First-principles data

- ordered PbS0.5Se0.5 (11-20) in R-3m, film 4.3 angstroms in thickness: LDA computed band gap 1.6 eV [lab value: bulk PbS0.5Se0.5 (alloy, Fm-3m): band gap 0.33 eV (300 K)]